Relaxed structures from a DFT study of Y on Ce's site in CeO2 (Fm-3m)

They can include metastable forms and reference structures, such as a clean host or a free molecule. Learned potentials proposed many of the starting structures, and made any amorphous part.

A periodic cell (Ce19O40Y, charge +3), relaxed in HSE06 with forces of up to 0.15 eV/Å left:
60
Lattice="-2.7188 5.4377 8.1565 8.1565 5.4377 2.7188 -8.1565 5.4377 -2.7188" pbc="T T T"
O -4.083 4.12 -1.353
O -4.157 6.86 -1.316
Ce -2.746 2.76 -0.034
Ce 0.001 5.446 0.007
Ce -2.753 8.092 0.049
Y -0.164 10.491 -0.002
Ce -5.385 5.333 0.069
O 1.363 1.306 0.642
O -6.81 6.802 1.073
O 1.377 6.78 1.315
O 1.389 4.041 1.383
O -4.091 4.068 1.353
O -1.373 4.067 1.353
O 4.122 4.186 1.38
O -4.077 6.757 1.434
O -1.465 9.397 1.398
O -4.142 9.501 1.359
O 1.343 9.49 1.433
O -1.337 6.744 1.491
Ce -0.056 2.849 2.748
Ce 2.734 5.485 2.709
Ce -5.446 8.157 2.702
Ce -2.781 10.828 2.7
Ce -2.714 5.448 2.772
Ce 0.017 8.141 2.758
O 6.897 6.761 3.921
O -1.391 12.27 3.947
O 1.396 6.781 4.046
O -9.501 9.493 4.042
O -1.326 4.101 4.051
O 1.33 4.086 4.106
O 4.122 6.796 4.07
O -4.073 9.54 4.06
O 1.355 9.505 4.136
O -6.774 9.559 4.089
O -1.384 9.557 4.064
O -4.129 12.24 4.101
O -4.083 6.847 4.172
O -1.343 6.825 4.378
Ce 0.086 5.371 5.415
Ce 2.739 8.154 5.441
Ce -2.765 8.297 5.396
Ce -0.021 10.918 5.364
Ce -2.742 13.573 5.423
Ce -5.474 10.92 5.46
O -1.388 12.208 6.731
O 1.332 12.292 6.652
O 1.295 6.876 6.78
O -4.084 9.518 6.765
O -1.305 9.481 6.767
O 4.128 9.542 6.774
O 1.452 9.628 6.819
O -4.117 12.181 6.869
O -3.991 6.776 6.971
O -1.353 6.741 7.492
Ce -0.016 13.601 8.119
Ce 0.225 8.425 8.154
Ce 2.78 10.922 8.162
O 1.4 12.3 9.445
O 4.018 9.395 9.451

A periodic cell (Ce19O40Y, charge +3), relaxed in DD-RSH-CAM:
60
Lattice="-2.7188 5.4377 8.1565 8.1565 5.4377 2.7188 -8.1565 5.4377 -2.7188" pbc="T T T"
O -4.082 4.099 -1.342
O -4.142 6.838 -1.31
Ce -2.743 2.764 0.008
Ce 0.001 5.447 0.01
Y -0.172 10.497 0.036
Ce -5.38 5.32 0.086
Ce -2.756 8.097 0.053
O 1.385 1.278 0.698
O -6.826 6.779 1.049
O 1.398 6.767 1.329
O -4.137 9.522 1.333
O 1.372 4.017 1.372
O -4.081 4.074 1.352
O -1.388 4.083 1.356
O -1.466 9.396 1.398
O 1.336 9.472 1.433
O -1.326 6.749 1.471
O -4.08 6.772 1.468
Ce -2.73 10.894 2.648
Ce -0.114 2.798 2.731
Ce 2.729 5.469 2.708
Ce -5.438 8.184 2.702
Ce -2.705 5.456 2.784
Ce 0.032 8.128 2.754
O -1.337 4.09 4.043
O 1.391 6.763 4.049
O 6.846 6.778 3.95
O -4.054 9.556 4.028
O -1.353 9.577 4.035
O -1.4 12.274 4.027
O 1.324 4.074 4.115
O 4.1 6.814 4.068
O -9.497 9.508 4.05
O -6.76 9.549 4.096
O 1.374 9.492 4.144
O -4.136 12.254 4.103
O -4.089 6.854 4.219
O -1.34 6.827 4.335
Ce -2.732 8.375 5.321
Ce 0.089 5.348 5.401
Ce 2.732 8.133 5.445
Ce -0.016 10.935 5.361
Ce -5.475 10.918 5.466
Ce -2.751 13.58 5.453
O 1.333 12.28 6.641
O -1.296 9.49 6.742
O -3.908 6.799 6.821
O 1.266 6.862 6.783
O -4.082 9.53 6.763
O 4.114 9.543 6.772
O 1.443 9.609 6.821
O -1.386 12.221 6.774
O -4.111 12.2 6.862
O -1.405 6.754 7.557
Ce 2.737 10.877 8.11
Ce -0.006 13.597 8.128
Ce 0.208 8.41 8.162
O 1.443 12.275 9.449
O 4.003 9.425 9.469
O 1.385 9.596 9.52
